Simulation summary

Task: estimate the DFT (r2SCAN) result for Y2Sc3S2 (I4/mmm).
Answer: computed band gap 0.00 eV

Q: What does an optimally tuned hybrid (PBE-based) give for Cs2HgPdBr6 (I4/mmm)?
A: The short-range HFX fraction αSR (tuned) is 21.3 % and the Wannier spread Ω of the orbital used for tuning is 2.42 Å².

Task: estimate the DFT (r2SCAN) result for NbO6Re (R3) (remark: without LO-TO splitting).
Answer: ω_max(Γ) 1033 cm⁻¹

Q: What does hybrid DFT (HSE06) give for K2O4SrZn2 (C2/m)?
A: The computed Eg (direct) is 3.56 eV.

Q: What does full matrix elements in PBEsol, on HSE06's bands give for CsMgH3 (Pm-3m) (carriers: holes)?
A: The hole mobility calculated with full matrix elements is 150 cm²/(V s).

Task: estimate the r2SCAN+rVV10 result for CdPSbSr (P4/nmm).
Answer: total magnetic moment per atom 0.00 μB/atom

Task: estimate the DFT (r2SCAN) result for Ba2OTe (P4/nmm).
Answer: volume 32.3 Å3/atom
Experiment gives it a volume of 31.49 Å³/atom (200 K, diffraction).

Task: estimate the DFT (r2SCAN) result for AsGaHgS (R3m).
Answer: total magnetic moment per atom 0.00 μB/atom

Task: estimate the DFT (r2SCAN) result for SrPbS2 (R-3m).
Answer: E_f -1.55 eV/atom

Task: estimate the DD-r2SCANH with spin-orbit coupling result for GeS3Sn (Cc).
Answer: DD-r²SCANH direct–fundamental gap difference Eg,dir − Eg 0.00 eV

Task: estimate the DFT (r2SCAN) result for Cs3K4I (R-3m).
Answer: E_f -0.38 eV/atom

Task: estimate the phonons alone in r2SCAN, at 300 K result for Bf-BTi.
Answer: r2SCAN electron mean free path at 300 K 7.4 nm

Task: estimate the DFT (r2SCAN) result for AcNaO2 (I4_1/amd).
Answer: E_f -2.80 eV/atom

Task: estimate the DFT (PBEsol) result for Re2RuSiV2 (Cmmm).
Answer: E_f -0.44 eV/atom

Task: estimate the r2SCAN+rVV10 result for I3Sb (R3c).
Answer: E_f -0.31 eV/atom
Measurements on I3Sb (R-3) find a formation enthalpy of -100.4 kJ/mol (298 K).

Task: estimate the DFT (r2SCAN) result for CsMg4Ga2Ge2 (P4/mmm).
Answer: total magnetic moment per atom 0.00 μB/atom

Task: estimate the DD-r2SCANH with spin-orbit coupling result for Ca2GaO6Sb (P2_1/c).
Answer: DD-r²SCANH direct–fundamental gap difference Eg,dir − Eg 0.11 eV

Task: estimate the r2SCAN+rVV10 result for AgInTe2 (I-42d).
Answer: E_f -0.33 eV/atom
As measured, it has a formation enthalpy of -115 kJ/mol (at 298 K, by electromotive force measurements).

Q: What does hybrid DFT (HSE06) give for RbNaSn2O3 (R32)?
A: The E_f is -1.41 eV/atom.

Task: estimate the DFT (r2SCAN) result for O4Tl2W (P-3m1).
Answer: electronic part of the relative permittivity (εel) 4.00, lowest zone-center optical phonon frequency -72 cm⁻¹ and frequency of the highest optical mode at the Γ point (LO–TO splitting included) 944 cm⁻¹

Task: estimate the DFT (r2SCAN) result for PtV7 (Im-3m).
Answer: r2SCAN plasma frequency 4.51 eV, r2SCAN resistivity of a square wire of width 8 nm at 300 K 40.7 μΩ·cm, phonon-limited resistivity at 77 K from the Ziman formula (r2SCAN) 2.60 μΩ·cm, r2SCAN relative temperature coefficient of the electron-phonon resistivity, d(ln ρ)/dT, at 300 K 0.38 % per K, Drude relaxation time at 300 K (r2SCAN) 10.4 fs and resistivity anisotropy ρ_max/ρ_min (r2SCAN) 1

Task: estimate the DFT (r2SCAN) result for TmMgZn4 (F-43m) (remark: 4f moments left out).
Answer: total magnetic moment per atom 0.00 μB/atom

Q: What does hybrid DFT (HSE06) give for TeZn (P6_422)?
A: The computed Eg (direct) is 1.33 eV.
In experiments on TeZn (F-43m), the band gap is 2.3 eV (bulk).

Task: estimate the r2SCAN+rVV10 result for BaSe5Si2 (Pnma).
Answer: total magnetic moment per atom 0.00 μB/atom

Q: What does r2SCAN, of the electrons alone, at long wavelengths give for BF5Na2 (I4_1/amd)?
A: The Δn is 0.009 and the refractive index is 1.302.

Q: What does DFT (r2SCAN) give for BaS2Sn (P2_1/c)?
A: The volume is 29.7 Å3/atom.
In the lab, BaS2Sn (P21/c) shows a volume of 28.57 Å³/atom (diffraction).

Task: estimate the hybrid DFT (HSE06) result for YIO4 (P2/c).
Answer: computed band gap 3.37 eV

Q: What does PBEsol, Reuss's bound at 300 K give for BNi3 (Pnma)?
A: The bulk modulus in the Reuss approximation at 300 K calculated with the PBEsol functional is 242.5 GPa.

Task: estimate the r2SCAN+rVV10 result for NdSbTe3Y (Pmm2) (remark: 4f moments left out).
Answer: total magnetic moment per atom 0.00 μB/atom

Q: What does r2SCAN+rVV10 give for F36Li10MgSn6 (P312)?
A: The volume is 15.9 Å3/atom.

Q: What does DFT (r2SCAN) give for HgLi9 (P4/mmm)?
A: The integrated solar absorptance A_sol of an optically flat surface is 8 %, the plasmonic quality factor −ε1/ε2 at 555 nm is 6.47, the power reflection coefficient at 555 nm is 92 %, the T_vis (daylight, 10 nm thick film) is 63 %, the polarization contrast in reflectance at 555 nm is 1 points and the ratio of the second-largest to the largest principal plasma energy is 1.

Q: What does DFT (PBEsol) give for As2BaPdRh (I-4m2)?
A: The total magnetic moment per atom is 0.00 μB/atom.